DFT results

CrFePd6 in P4/mmm, No. 123 was studied in r2SCAN, where its average volume per atom equals 14.6 Å³/atom. Within r2SCAN+rVV10, BaIn2ThBr8 in Pmmm is found to have an average volume per atom of 34.9 Å³/atom. YCo4Zn8 in I4/mmm, No. 139 was studied in r2SCAN, where its average volume per atom equals 14.0 Å³/atom. TiNbSi in Pnma, No. 62 was studied in r2SCAN, where its average volume per atom equals 16.3 Å³/atom. Ta2Fe5GaB2 in P4/mbm, No. 127 was studied in r2SCAN, where its average volume per atom equals 11.1 Å³/atom. Within r2SCAN, TmIn3 in Pm-3m, No. 221 is found to have an average volume per atom of 23.9 Å³/atom. Measurements on it find a volume of 22.10 Å³/atom (diffraction). CaPdAu3 in Cmcm was studied in r2SCAN, where its average volume per atom equals 20.1 Å³/atom. YAcW2N6 in C2/c was studied in r2SCAN, where its average volume per atom equals 15.9 Å³/atom. Within r2SCAN+rVV10, Rb2NaNpCl6 in P21/c, No. 14 is found to have an average volume per atom of 30.1 Å³/atom. Y2AsP in P4/mmm, No. 123 was studied in r2SCAN, where its average volume per atom equals 23.8 Å³/atom. Within r2SCAN, La8O8Te3Se in P4/mmm, No. 123 is found to have an average volume per atom of 22.0 Å³/atom. BaRhZn3 in Pm-3m, No. 221 was studied in r2SCAN, where its average volume per atom equals 23.0 Å³/atom. Cu2F3 in P-1, No. 2 was studied in r2SCAN+U, where its average volume per atom equals 12.6 Å³/atom. Ag3Bi3ZrS8 in R-3m, No. 166 was studied in r2SCAN, where its average volume per atom equals 23.2 Å³/atom. Ba2Mg3In5 in P-4m2, No. 115 was studied in r2SCAN, where its average volume per atom equals 29.7 Å³/atom. Within r2SCAN, Fe2RhIr9 in P4/mmm, No. 123 is found to have an average volume per atom of 13.9 Å³/atom.